With MS0, we obtain for NaBa₂O₆I in I4/mmm a theoretical widest gap near the Fermi level of 3.266 eV and a theoretical gap between filled and empty levels of 3.266 eV. Calculations on neutral interstitial calcium in Ca₂Au₈Sn in P-1 (33 atoms per supercell, pure elements as reference) with PBEsol (remark: doubtful: the cell, or its vacuum, may be too small for this result) yield a defect formation energy of -0.82 eV. With r2SCAN, we obtain for a neutral Ti interstitial in Ti4N in Pm-3m (35-atom cell) a density of states within about 0.4 eV of the Fermi level of 0.894 states/eV per atom. With HSE06, we obtain for the (110) surface plane of RhCo in P4mm (t_film = 5.5 Å) a density of states within about 0.2 eV of the Fermi level of 0.405 states/eV per atom, a spin polarisation near the Fermi level of -34.53 % and a largest spin moment on one atom of 2.423 μB. Calculations on neutral interstitial antimony in CaTlSbCl₆ in P312 (supercell of 27 atoms) with DD-RSH-CAM yield a theoretical widest gap near the Fermi level of 2.909 eV, a theoretical gap between filled and empty levels of 2.909 eV, a net spin moment of the cell of 1 μB and a largest spin moment on one atom of 0.594 μB. With LDA, we obtain for double perovskite Ca₂ScSbO₆ a theoretical band gap of 3.90 eV. Calculations on PdAu2In in I-4m2 with PET-OMAD-S (machine-learned potential) yield a lowest optical phonon at the zone centre (negative if imaginary) of 81.25 cm⁻¹. With LDA, we obtain for a palladium atom occupying a rhodium lattice site in WRh₃ in P6₃/mmc (1 of 18 replaced) (remark: doubtful: it includes the strain energy of another functional's geometry) a substitution energy of 0.47 eV. Calculations on the (001) surface of RuAl2 in Fddd (11.0 Å film) with HSE12s (remark: doubtful) yield a work function of 4.53 eV. With r2SCAN, we obtain for the (001) surface plane of In₂BiTe in Cmcm (t_film = 9.2 Å) a mean distance to the nearest neighbour of 2.948 Å, a distance between the film's outermost nuclei of 6.660 Å and a shortest distance between two atoms of 2.875 Å. Calculations on the (110) surface of Mg8Pt2Bi3 in Cmmm (15.3 Å film) with PBEsol yield a surface energy of 0.68 J/m2. Calculations on the (110) surface of Zr3Zn4In2 in C2/m (7.9 Å film) with r2SCAN+D3(BJ)-ATM yield a surface energy of 1.87 J/m2. With r2SCAN, we obtain for ordered Ni₂Ge₀.₇₅Si₀.₂₅ in Imm2 a density of states within about 0.4 eV of the Fermi level of 0.533 states/eV per atom. With HSE06, we obtain for a gallium atom occupying a tin lattice site in Ca₃Pd₄Sn₂ in C2/m (1 of 8 replaced) (remark: doubtful: it includes the strain energy of another functional's geometry) a substitution energy of 0.13 eV. With TASK, we obtain for wurtzite GaP a theoretical widest gap near the Fermi level of 2.279 eV and a theoretical gap between filled and empty levels of 2.279 eV. Experiment gives GaP (wurtzite, P63mc) a band gap of 2.13 eV (nanostructure, 4 K). With r2SCAN, we obtain for an antimony atom occupying a germanium lattice site in La₃In₄Ge in I4/mcm (1 of 4 replaced) a substitution energy of -1.10 eV.